Task: estimate the MS2 result for Mo3 Ni2 O8 (P6₃mc, hexagonal).
Answer: formation enthalpy -1.71 eV/atom

Task: estimate the rev-vdW-DF2 result for Be3Mn4Si3O12S (P-43n).
Answer: formation enthalpy -2.36 eV/atom

Task: estimate the BEEF-vdW result for orthorhombic CaCl2 (Pnnm).
Answer: formation enthalpy -2.61 eV/atom
Experimentally, CaCl2 (Pnnm) has a formation enthalpy of -190 kcal/mol.

Task: estimate the LDA result for Co2 Mn1 Sn1 (Fm3̄m, cubic).
Answer: formation enthalpy -0.03 eV/atom
Measurements on Co2 Mn1 Sn1 (Fm-3m) find a formation enthalpy of -62.41 kJ/mol (powder, 298 K, high-temperature direct synthesis calorimetry).